Calculated properties

When KSrRhF6 in P312 is calculated with LDA, the volume is 16 Å^3/atom. We ran BEEF-vdW on Zn7S6Se in #160 and found that its volume is 21 Å^3/atom. When In5N4As in #119 is calculated with r2SCAN, the volume is 18 Å^3/atom. When TaTiMo10 in C2/m is calculated with HSE06, the volume is 16 Å^3/atom. We ran r2SCAN on AgPdAl2 in #225 and found that its volume is 15 Å^3/atom. We ran N12 on rhombohedral LaFeO3 in #167 (remark: doubtful) and found that its volume is 11 Å^3/atom. In experiments on LaFeO3 (Pnma), the volume is 12.10 Å³/atom (50 K, diffraction). When Ba2SrCd2 in #164 is calculated with HSE06, the volume is 44 Å^3/atom. We ran PBEsol on Sr2CaZn in #99 and found that its volume is 37 Å^3/atom.